With r2SCAN, we obtain for inverse spinel cadmium thioindate in Imma, orthorhombic a compression modulus of 75 GPa. As measured, CdIn2S4 (Fd-3m) has a bulk modulus of 78 GPa (powder, high-pressure X-ray diffraction). With r2SCAN+rVV10, we obtain for Cs3 O4 Sb1 in Pmmn, orthorhombic a cell volume per atom of 24.6 Å³/atom. Calculations on Er1 K5 Mo4 O16 in C2/c, monoclinic with r2SCAN yield a cell volume per atom of 16.6 Å³/atom. Calculations on InP in Pa-3 with PBEsol yield a G of 34 GPa and a Young's modulus E of 87 GPa. In the lab, InP (F-43m) shows a shear modulus of 34 GPa and a Young's modulus of 86 GPa. With r2SCAN+rVV10, we obtain for the (110) surface of Ga1 In1 Os1 in Fdd2, orthorhombic a surface energy σ of 1.55 J m⁻². Calculations on a neutral indium vacancy in In2 Ni1 Pt2 Sb1 Zr3 in Imm2, orthorhombic with r2SCAN yield a total magnetic moment difference (cell with one vacancy minus perfect cell) of 0.00 μ_B. Calculations on the (001) surface of Cu1 Si2 Ti2 Zn1 in Pmn21, orthorhombic with r2SCAN yield a surface energy σ of 1.93 J m⁻². With r2SCAN+U, we obtain for the (0001) surface of Hf1 O3 V1 in R-3, rhombohedral an ionization potential (IP) of 3.49 eV.